First-principles data

crystal  symmetry  case  theory  remark  result  observed
UFe₂Ge₂  I4/mmm, #139  +1% uniaxial strain along [001]  PBEsol+SOC  -  density of states within about 0.2 eV of the Fermi level 1.221 states/eV per atom; largest spin moment on one atom 1.185 μB; largest orbital moment on one atom, in size 1.664 μB  -
Sr₂MnO₃  C2/c, #15  -  PBEsol  not the ground state  magnetic moment 0.8 μB/atom  -
PdAg  P2₁/m, #11  on the lattice of AuAg  r2SCAN  -  density of states within about 0.2 eV of the Fermi level 0.450 states/eV per atom; mean Fermi velocity 5.779 10⁵ m/s; shear modulus (Hill average) 27.42 GPa; Young's modulus (Hill average) 74.21 GPa; Poisson's ratio (Hill average) 0.353; longitudinal speed of sound in a polycrystal 3.438 km/s  -
Ba2Al2O5  P4/mmm  at 5 GPa  vdW-DF2  -  hole mass (harmonic mean over directions) 1.109 m_e  -
PtSi₂O₄  P2₁/c, #14  -3% uniaxial strain along [100]  rev-vdW-DF2  -  energy relative to the unstrained cell 9.607 meV/atom; uniaxial stress, positive in tension -9.447 GPa  -
carbon dioxide  P4₂/mnm, #136  -  HSE06+D3  -  lattice constant c 4.817 Å; density 1.613 g/cm³; mean distance to the nearest neighbour 1.162 Å  CO2 (solid, Pa-3): density 1522 kg/m³ (213 K)
Ta2Co9Ni  P4/mmm  -  HSE06  -  calculated band gap 0.0 eV  -
WMoPd₄  P4/mmm, #123  +1.5% shear strain between [001] and [110]  PBEsol  -  reflectance at 589 nm 57.53 %; refractive index at 589 nm 2.581; extinction coefficient at 589 nm 3.389; refractive index at 193 nm 0.989; extinction coefficient at 193 nm 2.269  -
VSTe  P2/m  -  LDA  doubtful  formation energy -0.7 eV/atom  -
NaLiZnS2  P3m1  -  GW (G₀W₀@HSE06)  -  calculated band gap 4.0 eV  NaLiZnS2 (alloy, P-3m1): band gap 3.41 eV (UV-Vis transmission)
Sr₂ZrTiN₄  P4mm, #99  -  PBEsol  -  elastic constant C33 176.4 GPa; elastic constant C44 53.36 GPa; Poisson's ratio (Hill average) 0.320  -
GeSb2Se2Te2  R-3m  at 2 GPa  TPSS  -  density of states within about 0.2 eV of the Fermi level 0.459 states/eV per atom  -
Ta3TiC2Ge2  P3m1  -  HSE06  -  elastic constant C33 332.6 GPa; elastic constant C44 166.8 GPa; Poisson's ratio (Hill average) 0.308; longitudinal speed of sound in a polycrystal 5.400 km/s; transverse speed of sound in a polycrystal 2.842 km/s; elastic Debye temperature 394.2 K  -
HfZrTi₂O₈  Cm, #8  -1.6% biaxial strain in the (001) plane  SevenNet-l3i5 (machine-learned potential)  -  energy relative to the unstrained cell 3.877 meV/atom; mean in-plane stress, positive in tension -2.917 GPa  -
Hg₂Zn₃Se₄Te  R3m, #160  at 4 GPa  SevenNet-l3i5 (machine-learned potential)  -  volume 26 Å³/atom  -
Y₂CoPt  P4/mmm, #123  on the lattice of Y2CoNi  r2SCAN  -  magnetic moment 0.2 μB/atom  -